Calculated properties

Mn5FeSn2 in Amm2
functional: SevenNet-0 (machine-learned potential)
bulk modulus B: 72 GPa

SrPb₃ in No. 221, ε_biax = +3% in the (111) plane, all other strains zero
functional: DFT (r2SCAN)
calculated band gap: 0.00 eV
experiment: unstrained SrPb3 (Pm-3m): band gap 0 eV (a metal, no gap)

TiSiO₄ in No. 30, ε_biax = -3% in the (001) plane, all other strains zero
functional: DFT (r2SCAN)
CBM effective mass: 2.27 m₀

Cd₃SSeTe in No. 156
functional: DFT-PBE
formation enthalpy: -0.55 eV per atom

tetragonal LiInO₂, biaxial ε_∥ = +2.4%, (001) plane
functional: LDA+SOC
calculated lowest direct band-gap energy E_dir: 2.400 eV

InAuSb₂ in No. 156, using the InGaSb₂ cell parameters
functional: PW91
average DOS within approximately ±0.2 eV of the Fermi level: 0.814 states/eV per atom
average Fermi velocity: 4.450 10⁵ m/s

Bi4Sb2Te9 in C2/m
functional: SevenNet-0+D3(BJ) (machine-learned potential)
volume per atom: 32.8 Å^3/atom

orthorhombic TiNiSi in No. 62, ε_biax = +3% in the (100) plane, all other strains zero
functional: DFT-PBE
average distance from each atom to its closest neighbor: 2.454 Å
shortest Ni nearest-neighbour distance: 2.365 Å
maximum distance from Ni to its first-shell neighbors: 2.935 Å

W2Se3Te, sheet, +1.5% uniaxial strain in its plane, at right angles to a shortest lattice vector
functional: DFT-PBE
strain-induced change in total energy: 2.305 meV/atom
2D uniaxial stress σ (positive in tension): 1.517 N/m

MoN in No. 194, biaxial ε_∥ = +1.6%, (0001) plane
functional: PET-OMAD-S (machine-learned potential)
strain-induced change in total energy: 8.940 meV/atom
average in-plane stress (σ_xx + σ_yy)/2 (tensile > 0): 8.935 GPa

ZrTiSe₄ in No. 10, biaxial ε_∥ = -1%, (100) plane
functional: PBE+D3(BJ)
a-axis lattice constant: 5.955 Å
lattice constant b: 3.577 Å
lattice parameter c: 6.202 Å
crystallographic density D_x: 5.718 g/cm^3
average distance from each atom to its closest neighbor: 2.579 Å
shortest Se nearest-neighbour distance: 2.563 Å

W₆ZnSiSe₆ in No. 174
functional: DFT-PBE
a-axis lattice constant: 8.298 Å
lattice parameter c: 4.600 Å
crystallographic density D_x: 10.11 g/cm^3
average distance from each atom to its closest neighbor: 2.677 Å

cubic perovskite BaNbO₃ in No. 221, under 6 GPa
functional: PET-OMat-S (machine-learned potential)
volume per atom: 13.8 Å^3/atom
experiment: BaNbO3 (Pm-3m) at ambient pressure: volume 13.18 Å³/atom (diffraction)

Ge₂Si₅C₅ in No. 156
functional: rev-vdW-DF2
volume per atom: 12.6 Å^3/atom

SnSi₂O₆ in No. 5
functional: DFT-PBE
calculated band gap: 3.27 eV

BaSrZr₂O₆ in No. 123
functional: DFT-PBEsol
volume per atom: 14.4 Å^3/atom

LiNbO3-type MgSiO₃
functional: DFT (LDA)
remark: doubtful: it includes the strain energy of another functional's geometry
formation enthalpy: -3.00 eV per atom
experiment: MgSiO3 (enstatite, Pbca): formation enthalpy -1550 kJ/mol (298 K)

dhcp La, input structure in space group P63/mmc
functional: DFT (r2SCAN)
calculated band gap: 0.00 eV
experiment: band gap 0 eV (a metal, no gap)

WCr₃O₈ in No. 6, ε_biax = -1.5% in the (001) plane, all other strains zero
functional: DFT-PBE
remark: doubtful: the k-mesh, or the interpolation on it, may be too coarse
magnetic moment: 0.62 μB per atom

Li₂PtGa in No. 216
functional: DFT (LDA)
average DOS within approximately ±0.2 eV of the Fermi level: 0.326 states/eV per atom
average Fermi velocity: 8.869 10⁵ m/s

RbCoW₂O₈ in No. 12
functional: DFT (r2SCAN)
calculated lowest unoccupied minus highest occupied band energy on the Brillouin-zone sampling grid (can exceed the band gap, 0 if smaller than 0.1 eV): 0.74 eV

NiFe in C2/m
functional: MACE-MPA-0 (machine-learned potential)
volume per atom: 11.5 Å^3/atom
experiment: NiFe (P4/mmm): volume 11.49 Å³/atom (diffraction)

AuSb₂ in No. 225
functional: SevenNet-0 (machine-learned potential)
formation enthalpy: 0.01 eV per atom
experiment: AuSb2 (Pa-3): formation enthalpy -19.5 kJ/mol (298 K)

phenacite-type Ge₃N₄, biaxial ε_∥ = +1%, (0001) plane
functional: DFT-PBEsol
remark: doubtful
harmonic average of the effective mass of holes over crystal directions: 3.772 m₀
strain-induced change in total energy: 2.770 meV/atom

rhombohedral KNbO₃ in No. 160
functional: DFT (r2SCAN)
volume per atom: 13.0 Å^3/atom
experiment: KNbO3 (P4mm): volume 12.98 Å³/atom (diffraction)

cubic perovskite LaTiO₃, under 3 GPa
functional: WC
average DOS within approximately ±0.2 eV of the Fermi level: 0.389 states/eV per atom

In2Ga2AlP5 in Cm, -2% biaxial strain in the (010) plane
functional: PET-OMat-S (machine-learned potential)
strain-induced change in total energy: 8.430 meV/atom
average in-plane stress (σ_xx + σ_yy)/2 (tensile > 0): -3.013 GPa

BiTaS₂ in No. 166
functional: PET-OMAD-S (machine-learned potential)
lowest zone-centre optic mode frequency (negative when imaginary): -95.43 1/cm

Pb₂TiSnO₆ in No. 123
functional: DFT (r2SCAN)
harmonic average of the effective mass of holes over crystal directions: 0.538 m₀

cubic BaZrO₃ in No. 221
functional: DFT (r2SCAN)
crystallographic density D_x: 6.176 g/cm^3
average distance from each atom to its closest neighbor: 2.277 Å
a-axis lattice constant: 4.205 Å
⟨d_NN⟩ (Ba site, 12-fold coordination): 2.973 Å
experiment: density 6.26 g/cm³ (pycnometry), a = 4.192 Å (cubic perovskite)

AuSe in P63mc
functional: PBE+D3(BJ)
volume per atom: 25.1 Å^3/atom
experiment: AuSe (C2/m): volume 23.02 Å³/atom (diffraction)

CaCdF4 in R-3m, +0.75% biaxial strain in the (10-10) plane
functional: DFT-PBE
calculated lowest direct band-gap energy E_dir: 4.527 eV